tetragonal K2MgGeS4 (I-42m) / DFT-r2SCAN (remark: without LO-TO splitting) / top optical phonon 401 cm⁻¹
trigonal InGa5Sb6 (P3m1) / MACE-MPA-0+D3(BJ) (machine-learned potential) (remark: without LO-TO splitting) / top optical phonon 208 cm⁻¹
orthorhombic Al2AsP (C222) / PET-OMat-S (machine-learned potential) (remark: without LO-TO splitting) / top optical phonon 423 cm⁻¹
tetragonal CaCuMgSi2 (I-4m2) / DFT-PBEsol (remark: without LO-TO splitting) / top optical phonon 443 cm⁻¹
cubic krypton (Kr) (Pm-3n) / HSE06+D3 (remark: without LO-TO splitting) / top optical phonon 55 cm⁻¹
orthorhombic BaCaBi2O4I2 (Amm2), +3% biaxial strain in the (001) plane / DFT-r2SCAN (remark: without LO-TO splitting) / top optical phonon 512 cm⁻¹
trigonal Ba3Au2Cd2As4 (P-3m1), on the lattice of Ba3Au2Zn2As4 / DFT-r2SCAN (remark: without LO-TO splitting) / top optical phonon 180 cm⁻¹
LaAl3C3 (P63/mmc) / DFT-PBEsol (remark: without LO-TO splitting) / top optical phonon 784 cm⁻¹
trigonal HfRuI6 (P-31m) / DFT (LDA) (remark: without LO-TO splitting) / top optical phonon 215 cm⁻¹
tetragonal MnTlSn (I4mm) / DFT-r2SCAN (remark: doubtful: it relaxed to a cell whose proportions differ from the given one's by over 8%; without LO-TO splitting) / top optical phonon 132 cm⁻¹
Cu2VS4 (P-42m), +0.8% biaxial strain in the (001) plane / rVV10 (remark: without LO-TO splitting) / top optical phonon 442 cm⁻¹
cinnabar (mercury sulfide), +3% biaxial strain in the (0001) plane / rev-vdW-DF2 (remark: without LO-TO splitting) / top optical phonon 326 cm⁻¹ [measured: unstrained HgS (P3121): highest zone-centre phonon = 342 cm⁻¹ (Raman and infrared spectroscopy)]
orthorhombic ZnHgS2 (Pmn2_1) / DFT-r2SCAN (remark: without LO-TO splitting) / top optical phonon 326 cm⁻¹
hexagonal CaSiTeO6 (P-6c2), +4.5% uniaxial strain along [0001], other dimensions held / DFT-r2SCAN (remark: without LO-TO splitting) / top optical phonon 816 cm⁻¹
tetragonal AgCaAsS4 (I-4) / DFT-r2SCAN (remark: without LO-TO splitting) / top optical phonon 401 cm⁻¹
InAl2NP2 (P3m1), at 4 GPa / DFT-PBEsol (remark: without LO-TO splitting) / top optical phonon 703 cm⁻¹
cubic MgCaAuAg (F-43m) / DFT-HSE06 (remark: without LO-TO splitting) / top optical phonon 219 cm⁻¹
monoclinic Ba2La2Ag2SeS5 (Cm) / DFT-r2SCAN (remark: without LO-TO splitting) / top optical phonon 291 cm⁻¹
monoclinic CsAuF5 (C2/m) / DFT-PBEsol (remark: without LO-TO splitting) / top optical phonon 596 cm⁻¹
tetragonal NbMoPd (P4/nmm) / CHGNet 0.3.0 (machine-learned potential) (remark: without LO-TO splitting) / top optical phonon 150 cm⁻¹
trigonal Ag2NaTa3O9 (P-3m1) / r²SCAN+D3(BJ)-ATM (remark: without LO-TO splitting) / top optical phonon 955 cm⁻¹
tetragonal Fr2AgScBr2Cl4 (I4/mmm) / DFT-r2SCAN (remark: without LO-TO splitting) / top optical phonon 279 cm⁻¹
tetragonal V5Pt3 (P-4m2) / DFT-PBEsol (remark: without LO-TO splitting) / top optical phonon 312 cm⁻¹
CuAl2-type Ta2Ni (I4/mcm), +2% biaxial strain in the (100) plane / SevenNet-l3i5 (machine-learned potential) (remark: without LO-TO splitting) / top optical phonon 282 cm⁻¹